DFT results

1. MoP (P$\bar{6}$m2), biaxial ε$_{∥}$ = -3%, (11$\bar{2}$0) plane: DFT-LDA volume 13.5 Å³ per atom [measured: unstrained MoP (P-6m2): volume 14.35 Å³/atom (diffraction)]